Calculated properties

r²SCAN gives RbGdIn2I6 (space group #146) (remark: without LO-TO splitting) a highest-frequency Γ mode without LO–TO splitting of 124 cm⁻¹.
PBEsol gives BaAsPN4 (space group #9) (remark: without LO-TO splitting) a highest-frequency Γ mode without LO–TO splitting of 991 cm⁻¹.
PBEsol predicts that WV2C3 (space group #8) (remark: without LO-TO splitting) has a highest-frequency Γ mode without LO–TO splitting of 698 cm⁻¹.
PBEsol predicts that Cu7Ge (space group #225) (remark: without LO-TO splitting) has a highest-frequency Γ mode without LO–TO splitting of 251 cm⁻¹.
EAM (force field) predicts that Zr2Co2Ag (space group Immm) (-1.5% biaxial strain in the (001) plane) (remark: doubtful: it relaxed to a cell whose proportions differ from the given one's by over 8%; without LO-TO splitting) has a highest-frequency Γ mode without LO–TO splitting of 309 cm⁻¹.
r²SCAN gives Sr2AuAs (space group #225) (at the lattice parameters of Ca2AuAs) (remark: without LO-TO splitting) a highest-frequency Γ mode without LO–TO splitting of 161 cm⁻¹.
AM05 predicts that ordered Mg0.5Zn0.5S0.75Te0.25 (space group #65) (remark: without LO-TO splitting) has a highest-frequency Γ mode without LO–TO splitting of 298 cm⁻¹.
PBEsol predicts that Pb2SnSe2Te (space group #164) (+1.5% equibiaxial strain in (10-10)) (remark: without LO-TO splitting) has a highest-frequency Γ mode without LO–TO splitting of 138 cm⁻¹.
r2SCAN+D3(BJ) predicts that black P (space group Cmce) (-2.25% uniaxial strain along [100], other dimensions held) (remark: without LO-TO splitting) has a highest-frequency Γ mode without LO–TO splitting of 498 cm⁻¹. In the lab, unstrained P (orthorhombic A17 black phosphorus, Cmce) shows a highest zone-centre phonon of 467 cm⁻¹ (Raman).
PBEsol predicts that K2HfH6 (space group #189) (+1% equibiaxial strain in (0001)) (remark: without LO-TO splitting) has a highest-frequency Γ mode without LO–TO splitting of 1390 cm⁻¹.
r2SCAN+rVV10 predicts that SnSe (space group #42) (at p = 1 GPa) (remark: without LO-TO splitting) has a highest-frequency Γ mode without LO–TO splitting of 165 cm⁻¹.
r²SCAN predicts that HfV3C4 (space group Pmm2) (remark: without LO-TO splitting) has a highest-frequency Γ mode without LO–TO splitting of 716 cm⁻¹.
PET-OMat-S (machine-learned potential) predicts that MgAgAlTe3 (space group #8) (remark: without LO-TO splitting) has a highest-frequency Γ mode without LO–TO splitting of 317 cm⁻¹.
HSEsol gives TiZnAl (space group #187) (at the lattice parameters of TiZnGa) (remark: without LO-TO splitting) a highest-frequency Γ mode without LO–TO splitting of 387 cm⁻¹.
LDA predicts that 2H-WTe2 (space group #194) (-1.6% [0001] uniaxial strain) (remark: without LO-TO splitting) has a highest-frequency Γ mode without LO–TO splitting of 249 cm⁻¹.
PBEsol predicts that RuPdZn2 (space group #225) (remark: without LO-TO splitting) has a highest-frequency Γ mode without LO–TO splitting of 226 cm⁻¹.
PBEsol gives CoPt2NiAl4 (space group #65) (remark: without LO-TO splitting) a highest-frequency Γ mode without LO–TO splitting of 388 cm⁻¹.
HSE06 predicts that Heusler FeCo2Ge (space group Fm-3m) (+1.6% uniaxial strain along [111], other dimensions held) (remark: without LO-TO splitting) has a highest-frequency Γ mode without LO–TO splitting of 247 cm⁻¹.
SevenNet-0 (machine-learned potential) gives MgInBr2Cl (space group #123) (+2% [110] uniaxial strain) (remark: without LO-TO splitting) a highest-frequency Γ mode without LO–TO splitting of 280 cm⁻¹.
PET-MAD-S 1.6 (machine-learned potential) predicts that BaPdZn2Al (space group #44) (at p = 2 GPa) (remark: without LO-TO splitting) has a highest-frequency Γ mode without LO–TO splitting of 283 cm⁻¹.
r²SCAN gives wurtzite CdS (space group #186) (-2% [11-20] uniaxial strain) (remark: without LO-TO splitting) a highest-frequency Γ mode without LO–TO splitting of 299 cm⁻¹. Experiment gives CdS (F-43m) a highest zone-centre phonon of 246 cm⁻¹ (film, 4.1 nm, 100 K, in situ resonant Raman).
PET-OMat-S (machine-learned potential) predicts that Y4MoAl3 (space group #139) (remark: without LO-TO splitting) has a highest-frequency Γ mode without LO–TO splitting of 253 cm⁻¹.
HSE06 predicts that LiSr2AgO4 (space group #123) (+3% uniaxial deformation along [001], cell otherwise fixed) (remark: without LO-TO splitting) has a highest-frequency Γ mode without LO–TO splitting of 603 cm⁻¹.
SevenNet-l3i5 (machine-learned potential) gives Y2CrN (space group #166) (-1.5% equibiaxial strain in (0001)) (remark: without LO-TO splitting) a highest-frequency Γ mode without LO–TO splitting of 282 cm⁻¹.